MGGAC gives C₇H₈Te [P2₁] a calculated Eg^dir of 3.291 eV.
HSE06 hybrid DFT predicts that C₁₂H₁₂Br₁₂ [P1̄] has a calculated Eg^dir of 4.337 eV.
GW (G0W0 from HSE06) gives Zn4Te2SSe [Cm] a calculated Eg^dir of 2.323 eV.
M06-SX predicts that In₂Al₆Sb₅As₃ [P3m1] has a calculated Eg^dir of 0.470 eV and a median optical transition energy E_med of 4.404 eV.
DFT (PBEsol) gives Mg2Hg2BeZn3S8 [Pm] a calculated Eg^dir of 1.011 eV.
HISS predicts that CaGaAsO [P6₃mc] (+1.5% [0001]/[11̄00] shear strain) has a calculated Eg^dir of 3.048 eV, a hole effective mass mh* harmonically averaged over directions of 0.240 m0, a strain energy Es of 0.421 meV per atom and a shear stress of 0.471 GPa.
HSE06 hybrid DFT gives Mg₂SnSiN₄ [I4̄2m] (P = 4.5 GPa) a calculated Eg^dir of 3.453 eV and a hole effective mass mh* harmonically averaged over directions of 1.309 m0.
HISS predicts that ordered ZrS₀.₂Se₁.₈ [P3m1] has a calculated Eg^dir of 2.060 eV.
HSE06 hybrid DFT predicts that Pb₂Cd₃SnS₆ [P3m1] has a calculated Eg^dir of 1.073 eV and a median optical transition energy E_med of 3.689 eV.
HSE06 hybrid DFT predicts that MgCd₅Te₆ [C222] has a calculated Eg^dir of 1.777 eV and a hole effective mass mh* harmonically averaged over directions of 0.258 m0.
r2SCAN+D3(BJ) gives BeZnSeTe [Pmm2] (-3% (010) biaxial strain) a calculated Eg^dir of 1.482 eV.
r2SCAN meta-GGA predicts that LaBiO₄ [C2/c] has a calculated Eg^dir of 1.443 eV.
HSE06 hybrid DFT predicts that MgIn2SnN4 [I-42m] has a calculated Eg^dir of 1.365 eV and a hole effective mass mh* harmonically averaged over directions of 0.326 m0.
DFT (PBEsol) gives CdS [R3m] (-1.5% uniaxial strain along [1-100]) a calculated Eg^dir of 1.026 eV. Measurements on unstrained CdS (P63mc) find a band gap of 2.42 eV.
HSE06 hybrid DFT gives ZnB₂GeN₄ [I4̄2m] a calculated Eg^dir of 4.888 eV.
DFT (PBEsol) predicts that Li₂GeBr₄ [I4/mmm] has a calculated Eg^dir of 0.985 eV.
HSE06+D3(BJ) predicts that SbSe₂ [C2/m] (C2/m starting geometry) has a calculated Eg^dir of 1.318 eV.
HSE06 hybrid DFT predicts that CuAgGeS₃ [Cm] (-1.5% (001) biaxial strain) has a calculated Eg^dir of 0.748 eV.
SCAN0 predicts that ordered CdS₀.₅Te₀.₅ [Pmc2₁] has a calculated Eg^dir of 2.462 eV.
TM gives RbMgAgTe2 [I-4m2] a calculated Eg^dir of 1.774 eV.
MN15 predicts that Ga7AlTe3Se5 [P3m1] has a calculated Eg^dir of 2.616 eV.
M05 gives SrB₂O₃F₂ [P31m] a calculated Eg^dir of 11.06 eV.
r2SCAN meta-GGA predicts that Ga₄P₃F₃ [Cm] has a calculated Eg^dir of 2.488 eV.
DD-r2SCANH predicts that C₂H₆Mg [P2₁/c] has a calculated Eg^dir of 6.416 eV.
r2SCAN+rVV10 predicts that SrMgSCl₂ [P2/m] has a calculated Eg^dir of 3.644 eV.
OFR2 gives S [P3₂21] (P = 1.5 GPa) a calculated Eg^dir of 2.312 eV.
PBE0 predicts that Ca3Ti2O7 [Cmc21] has a calculated Eg^dir of 4.818 eV. Experimentally, it has a band gap of 3.94 eV (single crystal, 300 K, optical absorption).
SCAN predicts that Ba₂LuBiO₆ [C2/m] has a calculated Eg^dir of 2.288 eV.
DFT (PBEsol) gives MgAg₂GeSe₄ [I4̄2m] (remark: doubtful: the gap is so narrow that the bands may be crossed or inverted) a calculated Eg^dir of 0.080 eV.
DD-r2SCANH gives C24H10F24N10Co2 [P-1] a calculated Eg^dir of 6.431 eV.
HSE06+D3 predicts that C10H15N3O8 [P1] (at 4 GPa) has a calculated Eg^dir of 5.635 eV.
HSE06 hybrid DFT gives SrCaCd₄Al₄N₈ [P1] a calculated Eg^dir of 1.764 eV.